First-principles data

crystal	symmetry	measured	functional	volume [Å³/atom]
tetragonal Bi<sub>2</sub>Sr<sub>4</sub>O	I4mm	-	r²SCAN+rVV10	31.3
orthorhombic TiMg<sub>4</sub>N<sub>4</sub>	Cmcm	-	r²SCAN+rVV10	12.1
tetragonal Co<sub>2</sub>ThB<sub>2</sub>	I4/mmm	-	r²SCAN	12.6
rhombohedral Y<sub>2</sub>S	R-3m	-	r²SCAN	26.0
KLiF2	P4/nmm	-	r²SCAN	13.1
sulvanite-type NbCu<sub>3</sub>Te<sub>4</sub>	-	-	r²SCAN+rVV10	26.6
rhombohedral germanium(II) sulfide	R3m	GeS (Pnma): volume 20.48 Å³/atom (diffraction)	r²SCAN+rVV10	20.5
cubic TaTi<sub>3</sub>C<sub>4</sub>	Pm-3m	-	r²SCAN	10.4
orthorhombic FeMn<sub>3</sub>Ge<sub>2</sub>	Amm2	-	r²SCAN+rVV10	13.7
RbGd2AgS4	Cmcm	-	r²SCAN+rVV10	24.8
GaMoO3	C2/c	-	r²SCAN+U	13.0
rhombohedral Bi<sub>2</sub>AsTe	R-3m	-	r²SCAN+rVV10	29.8
BaTi4O9	Pmmn	-	r²SCAN	12.4
cubic PtNi<sub>7</sub>	Fm-3m	-	r²SCAN	11.3
Fe8Ir	R-3	-	r²SCAN	12.1
tetragonal ZrMnLi<sub>2</sub>O<sub>4</sub>	I-4m2	-	r²SCAN+U	10.5
monoclinic Ni<sub>5</sub>O<sub>6</sub>	C2/m	-	r²SCAN+U+rVV10	9.5
Pb5Te7	C2/m	-	r²SCAN+rVV10	34.7
orthorhombic GaSrGe<sub>2</sub>	Cmcm	-	r²SCAN	23.5
orthorhombic SnMnCaO<sub>4</sub>	Imma	-	r²SCAN+U	13.7
PuMoC2	Pnma	-	r²SCAN	13.0
orthorhombic ZrCuKS<sub>3</sub>	Cmcm	-	r²SCAN+rVV10	21.1
Ta3Ge	P42/n	-	r²SCAN	17.2
tetragonal PbNbHf<sub>2</sub>	P4/mmm	-	r²SCAN	21.3
orthorhombic NiCu<sub>3</sub>O<sub>6</sub>	Cmmm	-	r²SCAN	9.7
orthorhombic lead monosulfide	Cmcm	PbS (Fm-3m): volume 25.86 Å³/atom (120 K, diffraction)	r²SCAN+rVV10	25.8
hexagonal RhV<sub>2</sub>C	P6<sub>3</sub>/mmc	-	r²SCAN	11.4
rhombohedral NbInO<sub>3</sub>	R-3	-	r²SCAN	17.7
rhombohedral MgCdFe<sub>2</sub>Ti<sub>2</sub>P<sub>6</sub>O<sub>24</sub>	R3	-	r²SCAN+U	12.4
monoclinic VTi<sub>15</sub>S<sub>32</sub>	C2/m	-	r²SCANh	19.6
TlSnS3	P-1	-	r²SCAN+rVV10	26.0
BiSc3S6	P21/m	-	r²SCAN	21.0